## MgH<sub>2</sub> (P-3m1, #164)
r²SCAN+rVV10 results
bulk elastic modulus: 25 GPa
lab value: MgH2 (distorted CaF2 type): bulk modulus 47.4 GPa

## Bi<sub>2</sub>O<sub>3</sub> (Pbca, #61)
r²SCAN+rVV10 results
bulk elastic modulus: 33 GPa
lab value: Bi2O3 (alpha, monoclinic, P21/c): bulk modulus 85.4 GPa (powder, 300 K, high-pressure synchrotron XRD)

## TiWO<sub>4</sub> (C2/m, #12)
r²SCAN+rVV10 results
bulk elastic modulus: 243 GPa

## Na<sub>2</sub>BiSbSe<sub>4</sub> (P2<sub>1</sub>/c, #14)
r2SCAN results
bulk elastic modulus: 25 GPa

## Ca<sub>2</sub>PtAg (Fm-3m, #225)
r²SCAN+rVV10 results
bulk elastic modulus: 61 GPa

## half-Heusler LaPdBi
r2SCAN results
bulk elastic modulus: 76 GPa

## Ca<sub>3</sub>NdTbTe<sub>3</sub>Se<sub>2</sub> (R3m, #160)
r2SCAN results
bulk elastic modulus: 52 GPa

## Ta<sub>3</sub>Ru<sub>2</sub> (R-3m, #166)
PBEsol results
bulk elastic modulus: 260 GPa